{"compound": "rock-salt aluminum arsenide", "measured": "AlAs (F-43m): volume = 22.67 Å³/atom (diffraction)", "method": "GFN1-xTB (tight binding)", "mean atomic volume [Å3/atom]": 16.5}
{"compound": "MnP-type nickel monosilicide(001)", "system": "8.4 Å film", "method": "r²SCAN", "remark": "doubtful: it includes the strain energy of another functional's geometry", "surface energy σ [J/m²]": 2.08}
{"compound": "ZrSn3Se8", "space_group": "#164", "method": "LAK", "m_h* (harmonic average over directions) [m₀]": 0.418}
{"compound": "CsCl-type cesium bromide", "space_group": "#221", "system": "substitutional Se impurity at the Br site (Se_Br), 1 in 16", "method": "PBE+D3", "total magnetic moment per cell [μ_B]": 1, "largest single-site spin moment (m_max) [μ_B]": 0.337}
{"compound": "ZrSn3S8", "space_group": "R-3m", "method": "GGA-PBE", "E_form [eV/atom]": -0.63}
{"compound": "SnSi5C6", "space_group": "P3m1", "method": "revPBE+D3(BJ)", "remark": "doubtful: it includes the strain energy of another functional's geometry", "E_form [eV/atom]": -0.07}
{"compound": "Fe4Ni", "space_group": "#69", "method": "GGA-PBEsol", "E_form [eV/atom]": 0.02}
{"compound": "AlB3N3P", "space_group": "Cm", "system": "(010) surface, 7.0 Å film", "method": "HSE06@PBE", "ionization potential [eV]": 5.83}
{"compound": "CuPt-ordered InAlP2", "space_group": "R3m", "system": "Zn substituting for Al, 1 in 7", "method": "GGA-PBEsol", "length of lattice vector a [angstrom]": 3.990, "lattice parameter c [angstrom]": 19.75, "mean dopant–neighbour distance over the 4 closest atoms [angstrom]": 2.387, "ΔV_atom/V_atom [%]": -0.488}
{"compound": "germanium (Ge)", "method": "GFN1-xTB (tight binding)", "density of states within about 0.4 eV of the Fermi energy [states/eV per atom]": 0.060}
{"compound": "ordered InP0.5Sb0.5(11-20)", "space_group": "#156", "system": "8.9 Å film", "method": "r2SCAN+rVV10", "ionization potential [eV]": 5.18}
{"compound": "ZrGeTe", "space_group": "P4/nmm", "system": "(100) surface, 7.8 Å film", "method": "LAK", "remark": "doubtful: it includes the strain energy of another functional's geometry", "surface energy σ [J/m²]": 1.01}
{"compound": "CrB-type calcium monosilicide(001)", "space_group": "#63", "system": "9.7 Å film", "method": "GGA-PBEsol", "mean nearest-neighbour distance [angstrom]": 2.730, "distance between the top and bottom atomic planes of the slab [angstrom]": 8.189, "shortest interatomic distance [angstrom]": 2.368}
{"compound": "BiPd", "space_group": "P63/mmc", "system": "Sb substituting for Bi, 25% Sb", "method": "SCAN", "density of states within about 0.4 eV of the Fermi energy [states/eV per atom]": 0.461}
{"compound": "ordered SnPtS2Te0.5Se1.5", "system": "sheet", "method": "LAK", "remark": "doubtful: it includes the strain energy of another functional's geometry", "mixing energy relative to isostructural SnPtS2Se2 and SnPtS2Te2 sheets [meV per atom]": -1.751}
{"compound": "InGa2Sb3", "space_group": "P1", "system": "neutral Sb vacancy (site 3 of 6), 24-atom cell, from the pure elements", "method": "PET-OMat-S (machine-learned potential)", "defect formation enthalpy ΔH_f [eV]": 1.73}
{"compound": "ordered Hf0.5Ti0.5N(110)", "space_group": "#123", "system": "4.4 Å film", "method": "rev-vdW-DF2", "surface energy σ [J/m²]": 1.77}
{"compound": "Rh3Si2", "space_group": "#164", "system": "neutral Si vacancy (V_Si), under -1% of biaxial strain in the (0001) plane, 30-atom cell", "method": "GGA-PBEsol", "density of states within about 0.4 eV of the Fermi energy [states/eV per atom]": 0.417}
{"compound": "ordered Ta0.25Nb0.75As0.25P0.75", "space_group": "#8", "method": "r²SCAN", "density of states within about 0.4 eV of the Fermi energy [states/eV per atom]": 0.219, "mixing energy relative to Nb4AsP3 and Ta4AsP3 in the Cm structure [meV per atom]": -0.340}
{"compound": "Fe3NiB2(110)", "space_group": "#42", "system": "5.3 Å film", "method": "LDA", "mean nearest-neighbour distance [angstrom]": 2.021, "distance between the top and bottom atomic planes of the slab [angstrom]": 4.487, "shortest interatomic distance [angstrom]": 1.936}
{"compound": "AgAuIn2N2I2", "space_group": "#5", "method": "PET-MAD-S 1.6 (machine-learned potential)", "mixing energy relative to AgInNI and AuInNI in the I212121 structure [meV per atom]": -6.958}
{"compound": "CoFe", "system": "(110) film, about 8 Å thick, with Ti for the outermost Fe", "method": "r²SCAN", "remark": "doubtful", "density of states within about 0.2 eV of the Fermi energy [states/eV per atom]": 0.430, "spin polarisation near the Fermi level [%]": -1.28, "largest single-site spin moment (m_max) [μ_B]": 3.023}
{"compound": "tetragonal tungsten trioxide", "space_group": "#129", "measured": "WO3 (P21/c): formation enthalpy = -842.9 kJ/mol", "method": "GGA-PBEsol", "E_form [eV/atom]": -2.21}
{"compound": "Pb4Te3S", "space_group": "Pm-3m", "method": "r²SCAN", "mean atomic volume [Å3/atom]": 33.1}
{"compound": "nickel oxide (NiO)", "space_group": "#166", "system": "neutral O vacancy (V_O), 28-atom cell", "method": "GGA-PBEsol", "total magnetic moment per cell [μ_B]": 0.000, "largest single-site spin moment (m_max) [μ_B]": 1.263}
{"compound": "wurtzite GaN", "space_group": "P63mc", "system": "neutral N vacancy, 36-atom cell, N-rich", "method": "GGA-PBEsol", "defect formation enthalpy ΔH_f [eV]": 3.94}
{"compound": "TiTaNbC3", "space_group": "#156", "method": "PET-OMat-S (machine-learned potential)", "elastic stiffness coefficient c44 [GPa]": 196.5}
{"compound": "InGaO3", "space_group": "#155", "system": "substitutional Mo impurity at the In site (Mo_In), 1 in 8", "method": "GGA-PBEsol", "remark": "doubtful: the moment doesn't fit the electron count, so bands are partly filled on this k-mesh", "total magnetic moment per cell [μ_B]": 2.897, "largest single-site spin moment (m_max) [μ_B]": 2.145}
{"compound": "GaAl2P2As", "space_group": "#44", "method": "PET-OMAD-S (machine-learned potential)", "mean atomic volume [Å3/atom]": 21.1}
{"compound": "ordered Ga0.5Al0.5As", "space_group": "#26", "system": "neutral Al-on-Ga antisite (Al_Ga), 32-atom cell, from the pure elements", "method": "GGA-PBE", "defect formation enthalpy ΔH_f [eV]": -0.29}
{"compound": "NbWSe3Te", "space_group": "P3m1", "system": "neutral W-on-Se antisite (site 1 of 3), 24-atom cell", "method": "GGA-PBE", "density of states within about 0.4 eV of the Fermi energy [states/eV per atom]": 0.624}
{"compound": "ordered In0.5Al0.5As0.5Sb0.5(11-20)", "space_group": "#160", "system": "6.5 Å film", "method": "PW91", "CBM depth below vacuum [eV]": 4.57}